DFT results

- anyuiite (Pb2Au): PET-OMAD-S (machine-learned potential) formation energy -0.1 eV/atom [experimental value: formation enthalpy -9.601 kJ/mol, or -0.03317 eV/atom (298 K, drop solution calorimetry in liquid lead)]
- CuMgAs (P4/nmm), (001) surface plane, 6.3 Å slab: DFT (LDA) (remark: doubtful) electronic density of states near the Fermi level (within about 0.2 eV) 0.070 states/eV per atom
- AlGaAsN (Pmm2): PET-OMat-S (machine-learned potential) mixing enthalpy with respect to P-4m2 Ga2AsN and P-4m2 Al2AsN -2.364 meV atom⁻¹
- ordered NbS0.5TeSe0.5, isolated sheet: WC workfunction 5.1 eV
- Li5Na (P-62m): DFT (LDA) electronic density of states near the Fermi level (within about 0.4 eV) 0.478 states/eV per atom, orientationally averaged unscreened plasma frequency 5.890 eV, ab-plane unscreened plasma frequency 5.851 eV, intraband plasma frequency ωp (E ∥ c) 5.969 eV, ρ0λ averaged over transport directions 11.10 10⁻¹⁶ Ω m², product of resistivity and electron mean free path in the ab plane 11.14 10⁻¹⁶ Ω m²
- MoTiC2 (P-6m2), (11-20) surface, 3.6 Å film: DFT-PBE workfunction 4.0 eV
- MnAu2 (I4/mmm), (001) surface, 8.6 Å film: DFT-PBEsol nearest-neighbor distance averaged over all atoms 2.735 Å, vertical distance between the film's topmost and bottommost nuclei 7.135 Å, shortest nearest-neighbor distance 2.714 Å
- ZrSSe (P63mc), neutral Zr interstitial, 24-atom cell: rev-vdW-DF2 (remark: doubtful) electronic density of states near the Fermi level (within about 0.4 eV) 0.491 states/eV per atom
- IrRu (P4/mmm), (110) surface plane, 7.6 Å slab: DFT-PBEsol workfunction 5.3 eV
- PbPTe3 (R-3), isolated sheet, 1-layer: r²SCAN+rVV10 E_vac − E_CBM 4.0 eV
- ordered Sn0.5Si0.5O2 (C2): DFT-PBEsol volumetric mass density 3.257 g/cm^3, nearest-neighbor distance averaged over all atoms 1.758 Å, lattice constant a 9.061 Å, cell length b 5.228 Å, lattice constant c 9.078 Å, lattice angle β of the conventional cell 91.75 °
- monoclinic GaInO3, (001) surface plane, 11.8 Å slab: DFT-PBE (remark: doubtful: it includes the strain energy of another functional's geometry) E_surf 1.3 J m-2
- WNbS2Se2 (P-6m2), substitutional Sb on the S site, 25% Sb-doped: DFT (LDA) electronic density of states near the Fermi level (within about 0.4 eV) 0.392 states/eV per atom
- yttrium zirconate (Y2Zr2O7) (Fd-3m), neutral Y vacancy, 44-atom simulation cell, with respect to the elemental phases: DFT-r2SCAN E_f 15.2 eV
- ordered GaTe0.5Se0.5 (P3m1): PBE+D3(BJ) elastic stiffness constant C33 35.22 GPa, elastic stiffness constant C44 11.23 GPa, Poisson's ratio νH in the Hill approximation 0.244, hole effective mass (harmonic mean over directions) 0.175 m_e
- Ag2NiSn (P4/nmm), (100) surface, 6.2 Å film: DFT-r2SCAN workfunction 4.5 eV